Simulation summary

compound; symmetry; case; theory; remark; result; measured
NbS₂; -; 2D form, -1% in-plane uniaxial strain perpendicular to the shortest lattice vector; DFT (PBEsol); -; softest optical mode frequency at q = 0 (negative if unstable) 228.4 cm^-1; -
monoclinic LaPtAu₂; #15; at a pressure of 4.5 GPa; r2SCAN meta-GGA; -; calculated VBM–CBM gap 0.00 eV; -
rhombohedral Ga₄AlN₂As₃; #160; -; r2SCAN meta-GGA; -; "a 3.672 Å; c 45.53 Å; ρ 5.235 g/cc; avg. NN distance r_NN 2.171 Å; minimum first-shell distance around N 1.950 Å; longest N–neighbour distance in the first coordination sphere 2.183 Å"; -
Cd2Mg3S3Se2; Imm2; -0.8% biaxial strain in the (010) plane; r2SCAN meta-GGA; -; m_e* 0.22 mₑ; -
MgSiO₃ post-perovskite; #63; at a pressure of 4.5 GPa; DFT (PBEsol); -; V/N 8.1 Å^3/atom; MgSiO3 (Pbca) at ambient pressure: volume = 10.39 Å³/atom (diffraction)
orthorhombic AgCoF₄; #65; -; HSE06 hybrid DFT; -; highest spin moment of any atom 3.247 Bohr magnetons; -
TiSiO4; Cmmm; -; DFT-LDA; -; V/N 8.8 Å^3/atom; -
Nb5VCoAg; Pmm2; -; OFR2; -; calculated VBM–CBM gap 0.00 eV; -
Ba3Sc2Bi4; C2/m; +1.5% biaxial strain in the (100) plane; evGW0@r2SCAN; doubtful: the step to a band edge, which was taken from another method's bands, may not hold here; calculated minimum vertical band gap 1.329 eV; -
Ta3W2Mo3; Pmmm; +1% biaxial strain in the (001) plane; MACE-MPA-0 (machine-learned potential); -; V/N 16.8 Å^3/atom; -
cubic Tl₂LiAlH₆; #225; -; DFT (PBEsol); -; B_0 39 GPa; -
Ba3SiO; Pm-3m; -; r2SCAN meta-GGA; -; formation energy per atom -1.38 eV per atom; -